Computed values

* Yb4Mg3Ga (space group Im-3m): DFT (r2SCAN) largest atomic magnetic moment 0.13 μB, Js 0.03 T, unsigned degree of spin polarisation at EF 55 %, energetic preference for ferromagnetism over the lowest-lying alternative ordering 0.6 meV per magnetic atom
* Ag₃Fe₅O₉ (space group No. 8): DFT (r2SCAN) formation enthalpy -1.20 eV atom⁻¹
* calcium titanate (space group No. 148): DFT (r2SCAN) ε∞ (r2SCAN) 4.34; vs lab value: CaTiO3 (perovskite, Pnma): electronic permittivity = 6.3
* Cr₂SiB₂ (space group No. 59): DFT (r2SCAN) largest atomic magnetic moment 1.15 μB, Js 0.00 T, unsigned degree of spin polarisation at EF 0.0 %, energetic preference for ferromagnetism over the lowest-lying alternative ordering -36 meV per magnetic atom
* Ba₃Mg₄Cu₂Ge₆ (space group No. 139): DFT (r2SCAN) magnetization M 0.00 μB/atom
* MnFe2TcO6 (space group R3): r2SCAN+U calculated density 5.49 g/cm³
* Li2MgTl (space group F-43m): DFT (PBE) magnetization M 0.00 μB/atom
* Be₂ScF₇ (space group No. 5): DFT (r2SCAN) formation enthalpy -3.79 eV atom⁻¹
* Li₃U₂N₅ (space group No. 65): DFT (PBE) calculated density 7.11 g/cm³, ΔE vs. competing phases -115 meV atom⁻¹, atomisation energy per atom 5.49 eV atom⁻¹
* Lu₂O₂Te (space group No. 164): r2SCAN+rVV10 magnetization M 0.00 μB/atom
* La₂ICl₂ (space group No. 12), gap: HSE06, wavelength: 589, thickness: 500: r2SCAN+rVV10 calculated EP at the smallest direct gap 0.05 eV
* Heusler GdPd₂Bi: DFT (PBE) calculated density 11.29 g/cm³, ΔE vs. competing phases 79 meV atom⁻¹, atomisation energy per atom 4.13 eV atom⁻¹, electronic DOS g(EF) 0.35 per eV per atom
* CuFeF₆ (space group No. 14): DFT (r2SCAN) calculated minimum vertical gap between the valence and conduction bands 1.21 eV
* sodium antimonate (space group No. 167), compare: structure: DFT (PBEsol) PBEsol equilibrium volume 11.59 A^3/atom, PBEsol formation enthalpy ΔHf at 0 K -1.586 eV atom⁻¹; vs lab value: NaSbO3 (R-3): volume = 12.92 Å³/atom (diffraction)
* sodium triborate (space group No. 20): r2SCAN+rVV10 magnetization M 0.00 μB/atom
* CeCu₂Si₂ (space group No. 139): DFT (r2SCAN) calculated density 6.55 g/cm³, atomisation energy per atom 4.83 eV atom⁻¹, electronic DOS g(EF) 0.42 per eV per atom
* AgFeIn₄O₈ (space group No. 216): r2SCAN+U calculated minimum vertical gap between the valence and conduction bands 0.15 eV
* elpasolite CLLB (space group No. 225): r2SCAN+rVV10 calculated density 4.22 g/cm³, ΔE vs. competing phases 14 meV atom⁻¹, atomisation energy per atom 3.74 eV atom⁻¹; vs lab value: Cs2LiLaBr6 (elpasolite, Fm-3m): density = 4.1 g/cm³ (approximate value, Ce-doped)
* SrAu₂Sn₂ (space group No. 139): DFT (r2SCAN) magnetization M 0.00 μB/atom
* TlCu₄Se₃ (space group No. 123): DFT (r2SCAN) mean atomic volume 19.4 A^3/atom
* LaMoO₃ (space group No. 62): r2SCAN+U+rVV10 largest atomic magnetic moment 1.65 μB, Js 0.00 T, energetic preference for ferromagnetism over the lowest-lying alternative ordering -96 meV per magnetic atom
* HfCuSn (space group P63mc): DFT (r2SCAN) formation enthalpy -0.29 eV atom⁻¹
* La₂ZnAs₄ (space group No. 115): DFT (r2SCAN) magnetization M 0.00 μB/atom
* Na2CrCl4 (space group P21/c): r2SCAN+U calculated density 2.52 g/cm³, ΔE vs. competing phases 4 meV atom⁻¹
* WOsSi (space group No. 216): r2SCAN+rVV10 calculated density 13.50 g/cm³, atomisation energy per atom 7.42 eV atom⁻¹, electronic DOS g(EF) 0.071 per eV per atom
* KCuHfSe₃ (space group No. 63): r2SCAN+rVV10 magnetization M 0.00 μB/atom
* rocksalt strontium telluride (space group No. 225), gap: own, wavelength: 450, thickness: 500: DFT (r2SCAN) calculated absorption onset relative to the band gap 0.74 eV, calculated EP at the smallest direct gap 4.77 eV, n(450 nm) 2.89, Δn at 450 nm 0.000; vs lab value: refractive index = 2.408 (at 589 nm)
* Li3BO3 (space group Cc): hybrid DFT (HSE06) calculated energy band gap 6.78 eV
* SrMnO₂ (space group No. 10): r2SCAN+U mean atomic volume 13.8 A^3/atom
* SnGe₅As₄ (space group No. 12): DFT (r2SCAN) K0 23 GPa
* Fe₂AsO₆ (space group No. 31): r2SCAN+U calculated density 4.99 g/cm³, electronic DOS g(EF) 0.117 per eV per atom
* AgVF₇ (space group No. 63): r2SCAN+U magnetization M 0.00 μB/atom